First-principles data

CrZnTe₂ (R3̄m), (112̄0) surface plane, 7.9 Å thick film / LDA (remark: not the ground state) / magnetic moment per atom: 0.94 Bohr magnetons per atom
Ge₂SbAlTe₅ (P3m1), Te-site P (next to 6 Ge), sublattice concentration 1/20 / LDA / calculated E_gap (HOMO-LUMO): 0.000 eV
HfSSe (P3m1), two-dimensional structure, thickness 1 layer / PET-OMAD-S+D3(BJ) (machine-learned potential) / formation energy: -1.35 eV atom⁻¹
HfTiZr2O8 (P-1) / PBE / calculated Eg: 2.50 eV
hexagonal CdS / HSE06 / calculated Eg^dir: 2.160 eV; vs measured: band gap = 2.42 eV (wurtzite, at Γ)
ScAu2 (I4/mmm), Ti substituting for Sc, 1 in 9 / PBEsol / lattice constant a: 3.493 angstrom / unit cell dimension c: 8.663 angstrom / mean distance between the dopant and its 10 nearest neighbours: 2.833 angstrom / relative change in volume per atom: -0.906 %
In₂GaAs₂Sb (P3m1) / r2SCAN+D4 / DOS within ~0.2 eV of EF: 0.054 states/eV per atom
GeSc₂Te₂S₂ (I4̄m2) / LDA / formation energy: -1.06 eV atom⁻¹
Ga₂AlAs₃ (Imm2), (010) surface plane, 12.2 Å thick film / BLYP+D3(BJ) (remark: doubtful: it includes the strain energy of another functional's geometry) / surface energy per unit area: 0.94 J/m^2
Cd₂Hg₂SeTe₃ (Cm) / PBE / calculated Eg: 0.00 eV
MgZnSSe (P3m1), neutral Se-site vacancy (site 4 of 4), supercell of 48 atoms / PBE / average outward movement of the atoms coordinating the defect site: -0.128 angstrom / largest host-atom relaxation distance: 0.958 angstrom
CoAg (P4/mmm) / PBEsol / cell volume per atom: 13.6 Å³ per atom
PbTe, film, in (010) orientation,, film thickness ~8 Å / PBEsol / lattice constant a: 4.460 angstrom / lattice constant b: 7.834 angstrom / mean nearest-neighbour distance: 3.057 angstrom / vertical distance between the top and bottom atoms: 6.418 angstrom
1T-HfS₂ (P3̄m1) / LDA / cell volume per atom: 20.5 Å³ per atom
monoclinic HfO₂ / PBEsol / calculated largest energy gap near the Fermi level: 3.901 eV / calculated E_gap (HOMO-LUMO): 3.901 eV; vs measured: band gap = 5.9 eV
LuScTa2O8 (P2), Ir substituting for Ta (site 1 of 2), 1 in 4 / r2SCAN / total spin magnetic moment of the cell: 2 μB / highest spin moment of any atom: 1.148 μB
delta-TiH₂ (Fm3̄m), neutral H-site vacancy, supercell of 48 atoms, under titanium-rich conditions / r2SCAN+rVV10 (remark: doubtful: it includes the strain energy of another functional's geometry) / formation energy E_f: -0.05 eV
B₂O₃-I, neutral native B interstitial, supercell of 45 atoms / HSE06@PBE (remark: doubtful) / calculated largest energy gap near the Fermi level: 2.319 eV; vs measured: undoped B2O3 (α, hexagonal, P3121): band gap = 9.0 eV
NbWGeSi₃ (Pm), neutral Ge-on-Si antisite defect (next to 4 Ge, 3 Nb, 1 Si and 2 W), supercell of 24 atoms / r2SCAN+SOC / DOS within ~0.4 eV of EF: 0.247 states/eV per atom
Ge₂Si (C2/c), (001) surface plane, 9.7 Å thick hydrogen-passivated film / HSE06@PBE / electron affinity (EA): 3.29 eV
Al₄N₃P (P3m1), (112̄0) surface plane, 4.9 Å thick film / PET-MAD-S 1.6 (machine-learned potential) / surface energy per unit area: 1.43 J/m^2
La₃Ac (Pm3̄m) / PET-OMat-S (machine-learned potential) / Hill-averaged shear modulus GH: 10.15 GPa / E_VRH: 26.28 GPa / maximum zone-centre phonon frequency ω_max of the modelled cell: 78.41 1/cm / alloy formation energy referenced to the Fm3̄m phases of actinium and lanthanum: 9.273 meV per atom / Poisson's ratio (Hill): 0.294 / polycrystalline longitudinal sound velocity: 2.251 km s⁻¹
CdI2-type PtO₂, O-site Br, sublattice concentration 1/18 / PBE+D3(BJ) (remark: doubtful) / unit cell dimension c: 4.564 angstrom
Zn₂SiGeN₄ (Pc) / PET-OMat-S (machine-learned potential) / cell volume per atom: 11.1 Å³ per atom